DFT results

With HSE06@PBE, we obtain for an ultrathin sheet of PbO (P4/nmm) (N = 2 layers) a calculated min. direct gap of 3.166 eV. As measured, bulk PbO (P4/nmm) has a smallest direct gap of 2.84 eV (300 K, optical absorption).
With HSE06@PBE, we obtain for an ultrathin sheet of 2H-CdI₂ (N = 4 layers) a calculated min. direct gap of 3.350 eV. In experiments on CdI2 (P63mc), the smallest direct gap is 3.8 eV (at an unstated temperature, by optical reflectivity, on a single crystal).
Calculations on an ultrathin sheet of Bi₂Te₂Se (R3̄m) (N = 2 layers) with HSE06 yield a calculated min. direct gap of 0.869 eV. Experimentally, bulk Bi2Te2Se (R-3m) has a band gap of 0.3 eV.
Calculations on the (110) facet of GaP (thickness t = 3.8 Å) with HSE06@PBE yield a calculated min. direct gap of 2.833 eV. Experimentally, bulk GaP (zincblende, F-43m) has a smallest direct gap of 2.78 eV (300 K, at zone centre).
Calculations on a (100)-oriented film of TaPO₅ (roughly 10 angstroms thick, using the ordered phase's crystallographic axes, outermost oxygen atoms replaced by sulfur) with PBE yield a calculated min. direct gap of 1.326 eV.
With HSE06, we obtain for the (100) facet of ZnHg₂TeS₂ (Imm2) (thickness t = 4.3 Å) a calculated min. direct gap of 2.506 eV.
With HSE06@PBE, we obtain for α-quartz SiO₂ a calculated min. direct gap of 7.733 eV. As measured, SiO2 (P42/mnm) has an optical gap of 8.75 eV (single crystal, 290 K, optical absorption threshold).
Calculations on the (0001) facet of ilmenite-type SnZnO₃ (thickness t = 18.7 Å) with PBEsol yield a calculated min. direct gap of 1.766 eV. In the lab, bulk SnZnO3 (R-3) shows an optical gap of 3.7 eV (at an unstated temperature, by optical absorption).
With PBE, we obtain for monoclinic ZrO₂ a calculated min. direct gap of 3.685 eV. Experiment gives ZrO2 (P21/c) a smallest direct gap of 5.3 eV (monoclinic, electron energy loss spectroscopy).
With PBE, we obtain for the (111) facet of antifluorite K₂Te (thickness t = 19.0 Å) a calculated min. direct gap of 2.134 eV.
Calculations on the (11-20) surface of SnSi5 (P3m1) (4.0 Å film, hydrogen-capped) with HSE06@PBE yield a calculated min. direct gap of 2.742 eV.
Calculations on a (110)-oriented film of AlAs (around 10 angstroms thick, outermost arsenic swapped out for phosphorus) with AM05 yield a calculated min. direct gap of 1.225 eV.
With PBEsol, we obtain for the (110) facet of SnTiSe₄ (Imma) (thickness t = 7.8 Å) a calculated min. direct gap of 0.256 eV.
Calculations on the (11-20) surface of CuGaSSe (P3m1) (5.9 Å film) with PBE yield a calculated min. direct gap of 0.757 eV. When bulk CuGaSSe (I-42d) is measured, the band gap is 2.08 eV (experimental value quoted from Samanta).
Calculations on the (112̄0) facet of AlInZnO₄ (R3m) (thickness t = 4.9 Å) with HSE06 yield a calculated min. direct gap of 2.703 eV.
With PBEsol, we obtain for the (112̄0) facet of MgKAs (P6₃mc) (thickness t = 8.9 Å) a calculated min. direct gap of 0.710 eV.
Calculations on the (110) facet of galena (PbS) (Fm3̄m) (thickness t = 10.6 Å) with HSE06 yield a calculated min. direct gap of 0.512 eV. As measured, bulk PbS (rocksalt, Fm-3m) has a smallest direct gap of 0.41 eV (300 K).
With PBE+D3(BJ), we obtain for an ultrathin sheet of GaIn₃TeSe₃ (Cm) (layer number N = 1) a calculated min. direct gap of 1.715 eV.
Calculations on HgPSe₃ (C2/c) with HSE06@PBE yield a calculated min. direct gap of 1.899 eV.
With PBEsol, we obtain for the (112̄0) facet of GeSi₂ (P3m1) (slab thickness 5.9 Å, H-passivated) a calculated min. direct gap of 1.410 eV.
With HSE06@PBE, we obtain for an ultrathin sheet of 1T-HfS₂ (P3̄m1) (N = 2 layers) a calculated min. direct gap of 3.072 eV.
Calculations on the (10-10) surface of wurtzite ZnO (P63mc) (5.6 Å film) with PW91 yield a calculated min. direct gap of 1.365 eV. Measurements on bulk ZnO (P63mc) find a band gap of 3.37 eV (300 K).
With HSE06, we obtain for the (110) surface of CsCl-type CsH (Pm-3m) (10.9 Å film) a calculated min. direct gap of 3.454 eV. In the lab, CsH (Fm-3m) shows a band gap of 4.4 eV (at zero pressure).
Calculations on a sheet of BiInSb2Te6 (Cm) (2 layers) with PBE+D3(BJ) yield a calculated min. direct gap of 0.570 eV.